First-principles data

TiHf₂CN₂ [Imm2] / r2SCAN meta-GGA / mean atomic volume 11.2 Å³ per atom
AlB7N8 [Pmm2] / SevenNet-l3i5+D3(BJ) (machine-learned potential) / mean atomic volume 10.5 Å³ per atom
Au₂ClI [P3m1] / DFT (PBEsol) / mean atomic volume 28.9 Å³ per atom
L12 InPt₃ / DFT-LDA / mean atomic volume 15.5 Å³ per atom [measured: volume = 15.86 Å³/atom (diffraction)]
Al₂Ni₉Pd [P4/mmm] / EAM (force field) / mean atomic volume 12.1 Å³ per atom
Mo₃WNb₂ [Cmm2], ε_biax = -1% in the (001) plane / DFT (PBE) / mean atomic volume 16.4 Å³ per atom
orthorhombic tungsten hemicarbide, ε_[001] = +1.6%, uniaxial / DFT (PBE) / mean atomic volume 12.7 Å³ per atom
AlGaLi₂O₄ [C2/m] / PET-MAD-S 1.6 (machine-learned potential) / mean atomic volume 8.4 Å³ per atom
GeSi₂O₆ [C222], ε_biax = +1.5% in the (001) plane / rigid-ion Morse (force field) / mean atomic volume 15.0 Å³ per atom
Al₃P₂As [P3m1] / PET-OMAD-S (machine-learned potential) / mean atomic volume 21.2 Å³ per atom
BaSeO4 [F-43m] / r2SCAN meta-GGA / mean atomic volume 18.4 Å³ per atom [measured: BaSeO4 (Pnma): volume = 15.63 Å³/atom (293 K, diffraction)]
chromium ferrite (Fe₂CrO₄) [Imma] / MACE-MPA-0 (machine-learned potential) / mean atomic volume 11.4 Å³ per atom
SnHfPb₂O₆ [C2/m] / vdW-DF-cx / mean atomic volume 13.9 Å³ per atom
RbNaH2O2 [Pm] / r2SCAN meta-GGA / mean atomic volume 16.1 Å³ per atom
SiSn [P6₃mc] / DFT (PBE) / mean atomic volume 27.8 Å³ per atom
RuCoNiSi6 [I4mm], at 4.5 GPa / r2SCAN meta-GGA / mean atomic volume 13.1 Å³ per atom
Al₂Ni₃Ti₃ [Pm] / DFT (PBEsol) / mean atomic volume 13.3 Å³ per atom
AlInPAs [P3m1] / DFT (PBEsol) / mean atomic volume 24.0 Å³ per atom
TiCd₂GeO₆ [R3] / SevenNet-0 (machine-learned potential) / mean atomic volume 12.1 Å³ per atom
NiCo₂RuSi₈ [R3m], ε_[0001] = -1%, uniaxial / GFN1-xTB (tight binding) / mean atomic volume 14.6 Å³ per atom
GeSi₇ [Pmm2] / PET-OMat-S (machine-learned potential) / mean atomic volume 20.8 Å³ per atom
PtRu₃ [Pm-3m] / rSCAN / mean atomic volume 13.9 Å³ per atom
Al₂ScYN₄ [Pmm2] / PET-MAD-S 1.6+D3(BJ) (machine-learned potential) / mean atomic volume 10.6 Å³ per atom
lithium scandium oxide (LiScO₂) [P4₁2₁2] / rigid-ion Morse (force field) / mean atomic volume 13.5 Å³ per atom